Calculated properties

According to r2SCAN meta-GGA, yttrium nitride (Y4N3) (space group R-3m, No. 166) (pressure: 4 GPa) has a volume of 16.8 Å³/atom.
At the PET-OMAD-S (machine-learned potential) level, Ir3Sn4 (space group C2/m) (-3.6% uniaxial strain along [100]) shows a volume of 19.5 Å³/atom.
According to r2SCAN meta-GGA, the Ni-Cu-Sn compound Ni2CuSn (space group P4/mmm, No. 123) has a volume of 12.9 Å³/atom. Experiment gives Ni2CuSn (Fm-3m) a volume of 13.05 Å³/atom (diffraction).
At the DFT (PBEsol) level, BiAsTe (space group Pnma) shows a volume of 28.3 Å³/atom.
According to r2SCAN meta-GGA, strontium ruthenium tin oxide (Sr2RuSnO6) (space group P4/mmm, No. 123) (remark: doubtful) has a volume of 12.8 Å³/atom.
According to r2SCAN meta-GGA, cesium platinum fluoride (CsPtF6) (space group R-3m, No. 166) has a volume of 18.1 Å³/atom.
According to r2SCAN meta-GGA, palladium zinc oxide (Pd4ZnO8) (space group R-3m, No. 166) has a volume of 12.5 Å³/atom.
At the OFR2 level, sodium indium scandium selenide (Na2InScSe4) (space group I-4, No. 82) shows a volume of 29.2 Å³/atom.
According to SevenNet-l3i5 (machine-learned potential), titanium indium carbide (Ti2InC) (space group R3m, No. 160) has a volume of 15.3 Å³/atom.
At the r2SCAN meta-GGA level, Cr3FeCo4 (space group Pmm2) shows a volume of 10.3 Å³/atom.
According to r2SCAN meta-GGA, MgBeSi2As4 (space group I-4) (-3% biaxial strain in the (001) plane) has a volume of 20.5 Å³/atom.
At the HSE06 hybrid DFT level, In3Se (space group Imm2) shows a volume of 27.4 Å³/atom.
According to DFT (PBEsol), V10CuAu (space group C2/m) has a volume of 13.1 Å³/atom.
At the DFT-LDA level, Sn4TeS7 (space group P3m1, No. 156) (biaxially strained by +3% in the (0001) plane) shows a volume of 23.2 Å³/atom.
According to HSE06+D3, N (space group P63/mmc) (-2% biaxial strain in the (0001) plane) (remark: doubtful: two programs disagree under rev-vdW-DF2) has a volume of 21.0 Å³/atom.
At the DFT (PBEsol) level, the Co-Cu-Ni compound Co3CuNi4 (space group Cm, No. 8) (biaxially strained by +1.5% in the (001) plane) shows a volume of 10.7 Å³/atom.